Computed values

Q: What does AM05 give for neutral Sc on the In site in ScInN2 in No. 166 (28-atom supercell)?
A: The computed largest eigenvalue gap in the neighborhood of the Fermi level is 1.694 eV and the computed E_LUMO − E_HOMO is 1.694 eV.

Q: What does HSEsol give for the RbCuTe (100) surface in No. 129 (slab thickness = 7.1 Å)?
A: The conduction band minimum below the vacuum level is 1.96 eV.

Q: What does WC give for a 2D form of GeCrTe3 in No. 148 (2 layers thick)?
A: The ionisation energy is 4.99 eV.

In experiments on bulk InP (sphalerite, F-43m), the band gap is 1.35 eV (at Γ).
Task: estimate the vdW-DF2 result for the zincblende indium monophosphide (110) surface (slab thickness = 4.2 Å).
Answer: computed bandgap energy 1.76 eV

Q: What does PBEsol give for the TaNb (100) surface in No. 11 (slab thickness = 11.2 Å)?
A: The work function is 4.02 eV.

Task: estimate the HSE06 result for a 2D form of AlInTeSe.
Answer: computed bandgap energy 2.12 eV

Q: What does PBEsol give for the PtPdSi2 (100) surface in No. 31 (slab thickness = 7.1 Å) (remark: doubtful: it includes the strain energy of another functional's geometry)?
A: The surface energy γ is 1.61 J/m².

Q: What does PET-OMat-S (machine-learned potential) give for Ni2Cu3Au3 in No. 10?
A: The G_VRH is 43.44 GPa, the Young's modulus (Voigt–Reuss–Hill average) is 119.1 GPa, the highest zone-center phonon frequency of the computed cell is 239.8 cm-1, the mixing enthalpy with respect to R-3m NiCu3 and R-3m NiAu3 is -23.59 meV atom⁻¹, the polycrystalline Poisson's ratio ν (Hill average) is 0.370 and the longitudinal wave speed cL in a polycrystal is 3.961 km s⁻¹.

Task: estimate the PBE result for the (010) surface of GeSi4C in Imm2 (5.4 Å film).
Answer: work function 4.79 eV

Task: estimate the PET-MAD-S 1.6 (machine-learned potential) result for Bi3SbSe2Te4 in Cm (remark: without LO-TO splitting).
Answer: highest phonon wavenumber at q = 0 (without LO–TO splitting) 172 cm-1

Task: estimate the PET-OMat-S+D3(BJ) (machine-learned potential) result for Ga4AlP2As3 in R3m.
Answer: formation energy -0.35 eV atom⁻¹

Q: What does MACE-MPA-0 (machine-learned potential) give for WSiC2 in No. 31?
A: The mean atomic volume is 11.5 Å^3/atom.

Task: estimate the PET-MAD-S 1.6 (machine-learned potential) result for the (001) surface plane of osbornite (titanium(III) nitride) (slab thickness = 6.3 Å).
Answer: surface energy γ 1.33 J/m²

Task: estimate the PBEsol result for the ZrPtSi (001) surface in No. 62 (slab thickness = 15.1 Å).
Answer: surface energy γ 2.61 J/m²

Task: estimate the PBE result for the Ga3As2Sb (11-20) surface in No. 156 (slab thickness = 6.3 Å).
Answer: average nearest-neighbor distance ⟨dNN⟩ 2.522 Å, film thickness t from the outermost nuclear positions 4.978 Å and minimum interatomic distance 2.471 Å

Experiment gives the (110) surface of InSb (F-43m) an ionisation energy of 4.77 eV (single crystal, (110) face, photoelectric threshold).
Task: estimate the TPSS result for the zincblende indium monoantimonide (110) surface (slab thickness = 7.0 Å).
Answer: ionisation energy 4.60 eV

Q: What does LDA give for the Pd2GeSi (100) surface in No. 31 (slab thickness = 5.2 Å)?
A: The work function is 4.81 eV.

Task: estimate the PBEsol result for the molybdenum tetraphosphide (001) surface in No. 15 (slab thickness = 5.4 Å).
Answer: average nearest-neighbor distance ⟨dNN⟩ 2.225 Å, film thickness t from the outermost nuclear positions 3.801 Å and minimum interatomic distance 2.185 Å

Task: estimate the PBEsol result for SnSiGe2 in P3m1.
Answer: a-axis length 4.126 Å and c 20.23 Å

Q: What does MACE-MPA-0 (machine-learned potential) give for GeSiO4 in No. 20?
A: The mean atomic volume is 15.7 Å^3/atom.

Task: estimate the PET-MAD-S 1.6 (machine-learned potential) result for the Pb5S3Se2 (010) surface in No. 71 (slab thickness = 12.2 Å).
Answer: surface energy γ 0.16 J/m²

Q: What does PBEsol give for the TaMo2SbN2 (110) surface in No. 99 (slab thickness = 8.7 Å)?
A: The work function is 4.45 eV.

Task: estimate the PBE result for Al2AsP in No. 115.
Answer: a-axis length 3.975 Å and c 5.620 Å

Q: What does PET-OMat-S (machine-learned potential) give for HfZr2Ni3Al3 in No. 38?
A: The K0 is 132 GPa.

In experiments on SnSe (Fm-3m), the volume is 27.27 Å³/atom (diffraction).
Task: estimate the PET-MAD-S 1.6 (machine-learned potential) result for NaCl-type stannous selenide.
Answer: mean atomic volume 27.4 Å^3/atom

Task: estimate the PBE result for Sr2SbVO6 in Pm.
Answer: mean bond length at the Sr site for 7-fold coordination 2.614 Å

Q: What does PBE give for a 2D form of germanium(IV) selenide in No. 164 (2 layers thick)?
A: The DOS near EF (about ±0.2 eV) is 0.263 states/eV per atom.

Q: What does rev-vdW-DF2 give for Mo2SSe3 in No. 44?
A: The computed largest eigenvalue gap in the neighborhood of the Fermi level is 0.757 eV and the computed E_LUMO − E_HOMO is 0.757 eV.

Q: What does PBE give for a (001) thin film of chromium monoboride (roughly 7 Å in thickness, outermost Cr sites occupied by W) (remark: doubtful)?
A: The DOS near EF (about ±0.2 eV) is 0.790 states/eV per atom.

Task: estimate the r2SCAN+D3(BJ) result for the tetragonal barium dioxide (110) surface in No. 139 (slab thickness = 16.0 Å) (remark: doubtful: it includes the strain energy of another functional's geometry).
Answer: surface energy γ 0.62 J/m²

When undoped Si3N4 (amorphous) is measured, the band gap is 5.0 eV (approximate value).
Q: What does PBE+D3 give for C replacing N (site 1 of 2) in β-trisilicon tetranitride (1/24 substitution)?
A: The computed largest eigenvalue gap in the neighborhood of the Fermi level is 2.533 eV and the computed E_LUMO − E_HOMO is 1.106 eV.

Task: estimate the PBEsol result for PtPdNi2Si2Ge2 in No. 6.
Answer: DOS near EF (about ±0.4 eV) 0.325 states/eV per atom and mixing enthalpy with respect to Pm PtPdNi2Ge4 and Pm PtPdNi2Si4 10.42 meV atom⁻¹